DFT results

formula	space group	case	functional	remark	computed smallest direct gap [eV]	experimental value
h-scandium(III) nitride	-	-	HSE03	-	2.043	ScN (rock-salt, Fm-3m): smallest direct gap 2.1 eV
Cs2PbSnI6	P4/m	-	PBE0@PBE	-	1.931	CsPb0.5Sn0.5I3 (alloy, Pnma): band gap 1.34 eV (film, optical absorption)
ordered Sc0.5Al0.5N	P4/mmm	-	GW (G0W0@PBE)	-	1.851	-
Sn2PO4Cl	Ama2	-0.8% biaxial strain in the (001) plane	DFT-PBEsol	-	2.434	-
hexagonal trisodium bismuthide	P63/mmc	-	DFT (r2SCAN)	-	0.280	Na3Bi (monolayer (single triple layer), (001) oriented, P63/mmc): band gap 0.44 eV (monolayer, film, 5 K, scanning tunnelling spectroscopy)
ZnSiN2 (zinc silicon nitride)	R3m	uniaxial strain ε = -0.75% along [11-20]	HSE06@PBE	-	2.197	-
MgZn2O3	Imm2	+1.6% biaxial strain in the (001) plane	MS2	-	1.536	MgZn2O3 (alloy, P63mc): band gap 3.99 eV (film, optical transmission)
LaAuO2	R-3m	at 10 GPa	DFT-PBEsol	-	2.325	-
ordered WS1.25Se0.75	Pm	ordered, space group Pm, 54% unlike pairs	PBE+D3(BJ)	-	1.252	-
ordered WSe1.5Te0.5	P3m1	-	GW (G0W0@PBE)	doubtful	1.179	-
tetragonal bismuth(III) oxybromide	-	-	DFT (r2SCAN)	-	2.743	smallest direct gap 3.0 eV (293 K, optical absorption)
monoclinic hafnium(IV) oxide	P21/c	+1% biaxial strain parallel to (001)	PW91	-	3.975	unstrained HfO2 (monoclinic, P21/c): smallest direct gap 5.61 eV (powder, 300 K, diffuse reflectance)
MoWO6	P4mm	-1.5% uniaxial strain along [100]	LAK	-	0.643	-
CdZn5Se6	P3m1	-	PBEsol0	-	2.751	CdZn5Se6 (alloy, F-43m): band gap 2.43 eV (295 K, free-exciton photoluminescence)
La2ScTaO7	Cmmm	-	hybrid DFT (HSE06)	-	4.191	-
TiO2 (titanium(IV) oxide)	P3221	-	PBE+U	-	3.606	TiO2 (anatase, I41/amd): smallest direct gap 3.5 eV